First-principles data

compound; space group; case; method; remark; computed band gap [eV]; experiment
Cl2KRb; P4/mmm; uniaxially strained by +1.5% along [100]; HSE06 hybrid DFT; -; 6.2; -
MoPdTe4; P-3m1; under 1 GPa; r2SCAN meta-GGA; -; 0.0; -
NbTiN2; P-6m2; on the lattice of HfTiN2; LDA (VWN); -; 0.0; -
Al2Hf3PtTi3; Amm2; -; DFT (PBEsol); -; 0.0; -
Be3P2; Ia-3; -; HSE06 hybrid DFT; -; 1.5; -
CrF6V; -; sheet; HSE06 hybrid DFT; doubtful: the run may have ended in a false, metastable or unconverged electronic or spin state; 0.0; -
Ag2KPS4; I-42m; -; DFT-LDA; -; 0.9; band gap 2.92 eV (powder, optical absorption edge)
HfO2PbS; P4/mmm; -; HSE06@PBE; -; 2.0; -
AlAs2Ga; R3m; (0001) biaxial strain, ε = -0.8%; r2SCAN+D4; -; 1.5; -
AlAs6Ga4In; P3m1; -; r2SCANh; -; 1.1; -
In4AlAs5; R3m; +1.5% shear strain between [0001] and [1-100]; vdW-DF-C09; -; 0.0; -
MgO5TiZr; Amm2; applied [100]–[010] shear of +1.5%; HSE06 hybrid DFT; -; 4.7; -
zinc silicon nitride; P3m1; (0001) biaxial strain, ε = +1.2%; PBE0@PBE; -; 2.8; -
Cu3S2Se; P-6m2; +2.4% uniaxial strain along [0001]; DFT-LDA; -; 0.0; -
ScBi2FeO6; R3; -0.75% uniaxial strain along [0001]; HSEsol; not the ground state; 3.4; -
Sn3PbTe4; Pm-3m; -; DFT (PBE); doubtful: the gap is so narrow that the bands may be crossed or inverted; 0.1; -
Ta6CP5; P2/m; -; DFT (PBE); -; 0.0; -
AlGaInP3; P3m1; (0001) biaxial strain, ε∥ = -3%, ε⊥ = 0; GW (G₀W₀@PBEsol); -; 1.6; -
hexagonal cadmium(II) selenide; -; -; GW (G₀W₀@PBE); -; 1.3; band gap 1.74 eV (300 K)
L10 CoPt; P4/mmm; -; r2SCAN+rVV10; -; 0.0; CoPt (phase not stated): band gap 0 eV (metallic, no gap)
Al2CeO6Pb; R32; (0001) biaxial strain, ε = -2.4%; HSE06 hybrid DFT; -; 1.2; -
CoNi2Pd; P-6m2; -; DFT (PBE); -; 0.0; -
rubidium hexafluorotitanate(IV); P-3m1; in the unit cell of Rb2HfF6; DFT (PBE); -; 4.8; -
MgO4SnZn2; P-42m; under 4 GPa; WC; -; 0.7; -
lithium nitrate; R-3c; -; DFT (PBE); -; 3.0; -
SnSiO4; C2221; +2% biaxial strain in the (001) plane; DFT (PBEsol); -; 3.0; -
alpha-aluminium orthophosphate; -; applied [0001]–[11-20] shear of +4.5%; HSE06@PBE; -; 7.4; unstrained AlPO4 (phase not stated): optical gap 8.1 eV
double perovskite barium yttrium niobate; -; -; GW (G₀W₀@PBE); -; 4.4; band gap 3.8 eV (powder, diffuse reflectance)
anatase TiO2; I41/amd; -2.25% uniaxial strain along [001]; GW (G₀W₀@PBEsol); -; 3.5; unstrained TiO2 (anatase, I41/amd): band gap 3.3 eV (298 K, stated as direct)
Hg2Te3Zn; Imm2; (010) biaxial strain, ε = +1.5%; DFT-LDA; -; 0.0; -
Sb2SSeI2; -; sheet; PBE+D3; -; 1.7; -
beta-disodium disulfide; -; (11-20) biaxial strain, ε = +3%; SCAN; -; 1.5; -